{"compound": "tetragonal NiAgCu2", "space_group": "I-4m2", "method": "r²SCAN", "lattice parameter a [Å]": 3.706, "c [Å]": 7.338, "density [g/cm3]": 9.678, "average nearest-neighbour interatomic distance [Å]": 2.607}
{"compound": "tetragonal Tl2HSCl", "space_group": "P4mm", "method": "HSE", "remark": "without LO-TO splitting", "top zone-centre optical mode [1/cm]": 2683}
{"compound": "Ti2CuAg3", "space_group": "P-6m2", "system": "+1.5% biaxial strain in the (11-20) plane, other dimensions held", "method": "GGA-PBEsol", "near-Fermi-level density of states (DOS, window half-width ≈ 0.2 eV) [states/eV per atom]": 0.777, "ΔE vs. the undeformed cell [meV per atom]": 6.496, "average in-plane normal stress (+ tensile, − compressive) [GPa]": 4.238}
{"compound": "Ta3P5", "space_group": "Cmcm", "system": "-1.5% biaxial strain in the (010) plane", "method": "TM", "V/N [Å^3/atom]": 17.4}
{"compound": "orthorhombic TiAl2", "space_group": "Cmcm", "method": "GGA-PBEsol", "near-Fermi-level density of states (DOS, window half-width ≈ 0.2 eV) [states/eV per atom]": 0.730}
{"compound": "tetragonal ScTiIrGa", "space_group": "P4mm", "method": "HSE12", "V/N [Å^3/atom]": 16.5}
{"compound": "triclinic Cs2Sb2STe3", "space_group": "P1", "method": "MS0", "calculated band gap [eV]": 1.47}
{"compound": "NbZrGe2As2", "space_group": "P4mm", "method": "WC", "enthalpy of formation [eV atom⁻¹]": -0.67}
{"compound": "tetragonal WPtAl2", "space_group": "P4/mmm", "method": "mTASK", "near-Fermi-level density of states (DOS, window half-width ≈ 0.2 eV) [states/eV per atom]": 0.388, "mean magnitude of the group velocity on the Fermi surface [10⁵ m/s]": 7.757}
{"compound": "gamma-Si3N4", "method": "non-SCC DFTB (tight binding)", "remark": "without LO-TO splitting", "top zone-centre optical mode [1/cm]": 804, "lab value": "Si3N4 (P63/m): highest zone-centre phonon = 1047 cm⁻¹ (Raman)"}
{"compound": "monoclinic Ca2MoO5", "space_group": "C2", "system": "pressurized to 6 GPa", "method": "DFT-LDA", "calculated Eg (direct) [eV]": 3.088}
{"compound": "hexagonal Rh3In", "space_group": "P63/mmc", "method": "mBEEF", "enthalpy of formation [eV atom⁻¹]": -0.17}
{"compound": "MgIn2SnAs4", "space_group": "I-42m", "system": "+1.5% biaxial strain in the (001) plane", "method": "r²SCAN", "remark": "without LO-TO splitting", "top zone-centre optical mode [1/cm]": 279}
{"compound": "CsZn4BiAs2", "space_group": "P4/mmm", "system": "+2% uniaxial strain along [001]", "method": "PET-OMat-S (machine-learned potential)", "V/N [Å^3/atom]": 26.7}
{"compound": "hexagonal TiClI3", "space_group": "P63mc", "system": "pressurized to 1.5 GPa", "method": "HSE06+D3", "lattice parameter a [Å]": 8.137, "c [Å]": 6.507, "density [g/cm3]": 4.131, "average nearest-neighbour interatomic distance [Å]": 2.374, "minimum first-shell distance around Cl [Å]": 2.163, "maximum distance from Cl to its first-shell neighbors [Å]": 2.163}
{"compound": "RbIrS2", "space_group": "R-3m", "method": "HSE", "electron band mass [m₀]": 0.37}
{"compound": "cubic MnPd2Ga", "space_group": "Fm-3m", "method": "OFR2", "near-Fermi-level density of states (DOS, window half-width ≈ 0.2 eV) [states/eV per atom]": 0.461, "mean magnitude of the group velocity on the Fermi surface [10⁵ m/s]": 6.828, "spin polarization near the Fermi level [%]": -17.97, "largest atomic spin magnetic moment [Bohr magnetons]": 3.879}
{"compound": "HfZrMo3Cr", "space_group": "R3m", "method": "HSEsol+SOC", "calculated band gap [eV]": 0.00}
{"compound": "trigonal InAuNiSn", "space_group": "P3m1", "system": "biaxial ε∥ = +0.75%, (11-20) plane", "method": "HSEsol+SOC", "V/N [Å^3/atom]": 18.9}
{"compound": "zinc-blende AlP", "method": "GFN1-xTB (tight binding)", "V/N [Å^3/atom]": 21.5}
{"compound": "cubic YRhPtZn", "space_group": "F-43m", "method": "optB88-vdW", "near-Fermi-level density of states (DOS, window half-width ≈ 0.2 eV) [states/eV per atom]": 0.515, "mean magnitude of the group velocity on the Fermi surface [10⁵ m/s]": 4.359}
{"compound": "orthorhombic GeSe", "space_group": "Cmcm", "method": "vdW-DF-C09", "V/N [Å^3/atom]": 25.9, "lab value": "GeSe (Pnma): volume = 22.91 Å³/atom (diffraction)"}
{"compound": "CaLi2In", "space_group": "Fm-3m", "method": "WC", "calculated band gap [eV]": 0.00}
{"compound": "Na2CdZnP2", "space_group": "P-6m2", "method": "DFT-LDA", "calculated Eg (direct) [eV]": 0.303}